Calculated properties

formula  space group  system  functional  result  experiment
monoclinic MgZn$_{2}$O$_{3}$  P2/m  neutral Zn-site vacancy (V$_{Zn}$) (site 3 of 3), 48-atom simulation cell  DFT-HSE06  computed widest band gap in the vicinity of the Fermi level 2.755 eV; computed HOMO-LUMO energy gap ΔE$_{HL}$ 0.000 eV; highest spin magnetic moment among all atomic sites 0.126 Bohr magnetons  MgZn2O3 (alloy, P63mc): band gap = 3.99 eV (film, optical transmission)
Ga$_{6}$Se$_{3}$Te$_{2}$S  -  atomically thin sheet  PBE0@PBE  computed widest band gap in the vicinity of the Fermi level 3.482 eV; computed HOMO-LUMO energy gap ΔE$_{HL}$ 3.482 eV  -
monoclinic MgZn$_{4}$O$_{5}$  Cm  -  r²SCAN+rVV10  computed widest band gap in the vicinity of the Fermi level 1.539 eV; computed HOMO-LUMO energy gap ΔE$_{HL}$ 1.539 eV  Mg0.2Zn0.8O (wurtzite, P63mc): band gap = 3.58 eV (film, 300 K, UV-Vis transmittance and reflectance)
quartz-type germanium(IV) oxide  -  neutral Ge self-interstitial (Ge$_{i}$), 27-atom simulation cell  DFT-r2SCAN  computed widest band gap in the vicinity of the Fermi level 2.688 eV; computed HOMO-LUMO energy gap ΔE$_{HL}$ 2.688 eV  undoped GeO2 (hexagonal, quartz type, P3121): band gap = 6.6 eV